First-principles data

We ran GGA-PBEsol on CdAs2 (I4122) (-4.5% biaxial strain in the (110) plane, other dimensions held) (remark: without LO-TO splitting) and found that its highest-frequency Γ mode without LO–TO splitting is 272 cm-1.

When CsBaHgSb (F-43m) is calculated with GGA-PBEsol, the K_0 is 23 GPa.

We ran rVV10 on SnSe (P3m1) (-2.4% biaxial strain in the (0001) plane) (remark: doubtful: it relaxed to a cell whose proportions differ from the given one's by over 8%) and found that its lowest zone-center optical phonon frequency (negative if imaginary) is 132.5 cm-1.

When InAl6P7 (R3m) is calculated with r²SCAN, the elastic stiffness constant C13 is 44.78 GPa, the elastic stiffness constant C33 is 172.8 GPa, the elastic stiffness constant C44 is 42.38 GPa, the Poisson's ratio (Voigt–Reuss–Hill average) is 0.265, the Vickers hardness H_V from an empirical formula is 7.298 GPa and the isotropic aggregate V_P is 7.408 km/s.

We ran r²SCAN on Mg2PN3 (Cmc21) (+2% biaxial strain in the (100) plane, other dimensions held) (remark: without LO-TO splitting) and found that its highest-frequency Γ mode without LO–TO splitting is 975 cm-1.

When Rh3Ga2Al (P4/mmm) (on the lattice of Co3Ga2Al) is calculated with PET-OMat-S (machine-learned potential) (remark: without LO-TO splitting), the highest-frequency Γ mode without LO–TO splitting is 424 cm-1.

When HgZn3S3Se (R3m) is calculated with GGA-PBEsol, the elastic stiffness constant C13 is 44.25 GPa, the elastic stiffness constant C33 is 120.5 GPa, the elastic stiffness constant C44 is 22.93 GPa, the Poisson's ratio (Voigt–Reuss–Hill average) is 0.332, the isotropic aggregate V_P is 4.363 km/s and the transverse wave speed c_T in a polycrystalline solid is 2.190 km/s.

We ran optB88-vdW on ceria (CeO2) (Fm-3m) (-0.8% biaxial strain in the (001) plane) and found that its atomic volume is 14 Å³/atom. In experiments on unstrained CeO2 (Fm-3m), the volume is 13.18 Å³/atom (298 K, diffraction).

When Cd2HgZnTe4 (Cm) is calculated with GGA-PBEsol, the m_e* is 0.03 m_e.

When ZnV4GaC2 (P-6m2) is calculated with GGA-PBEsol, the lowest zone-center optical phonon frequency (negative if imaginary) is 97.84 cm-1, the phonon-limited in-plane resistivity ρ_ab at 300 K is 24.27 uOhm cm, the phonon-limited electrical resistivity ρ_c at 300 K is 93.28 uOhm cm, the e-ph coupling constant is 0.240 and the average distance an electron travels between collisions at 300 K is 6.892 nm.

We ran GGA-PBEsol on B5N2As3 (R3m) and found that its lowest zone-center optical phonon frequency (negative if imaginary) is 93.64 cm-1.

When V2CN (Amm2) is calculated with GGA-PBEsol, the θ_D from elastic constants is 765.8 K.

When Ca2AgZn (P4/mmm) is calculated with r²SCAN+SOC, the ΔH_f is -0.2 eV atom⁻¹.

We ran GGA-PBEsol on InNbO4 (P21/c) and found that its calculated smallest direct gap is 2.131 eV.

We ran GGA-PBEsol on ordered TaW0.5Mo0.5 (Fm-3m) (remark: without LO-TO splitting) and found that its highest-frequency Γ mode without LO–TO splitting is 222 cm-1.

We ran PET-OMAD-S (machine-learned potential) on Li4ZnN2 (R-3m) (remark: without LO-TO splitting) and found that its highest-frequency Γ mode without LO–TO splitting is 706 cm-1.

We ran HISS on SrMg2Sn2 (I4/mmm) and found that its calculated band gap is 0.0 eV.

When Si5Ge (P21) is calculated with Tersoff (force field), the ΔE_mix vs. P43212 Ge and P43212 Si is 15.74 meV per atom.

When PbVAsO6 (P312) is calculated with DD-RSH-CAM, the calculated smallest direct gap is 2.155 eV.

We ran HSE on CdHg3ZnSe5 (Imm2) (at 4 GPa) and found that its calculated smallest direct gap is 0.682 eV.

We ran r²SCAN on BiNbO4 (I41/amd) and found that its m_e* is 0.50 m_e.

When CaScCo2Pb2 (P-3m1) is calculated with HSE, the K_0 is 69 GPa.

When CuInSn (F-43m) is calculated with GGA-PBEsol, the atomic volume is 21 Å³/atom.

When GaNbO4 (Pnc2) is calculated with GGA-PBEsol, the static relative permittivity is 27.